* Cs₂PtAs₂ in Cmcm: HSE computed band gap 1.53 eV
* Tl₂Cu₂SiS₄ in Ibam: r2SCAN+rVV10 computed band gap 1.07 eV
* Na2HfCl6 in R-3: HSE computed band gap 5.51 eV
* cubic perovskite CsMgCl3 in Pm-3m: DD-r2SCANH with spin-orbit coupling computed band gap 7.60 eV; vs measured: CsMgCl3 (P63/mmc): band gap 8.5 eV
* BiNbO₃Cl₂ in C2/m: HSE06+D3 computed band gap 2.14 eV
* ZnNiF₆ in P312: r2SCAN+rVV10 computed band gap 2.03 eV
* LiSiBO₄ in I-4: an optimally tuned hybrid computed band gap 10.70 eV
* TlGaS2 in I4/mcm: optB86b-vdW computed band gap 0.68 eV; vs measured: TlGaS2 (C2/c): band gap 2.45 eV (direct)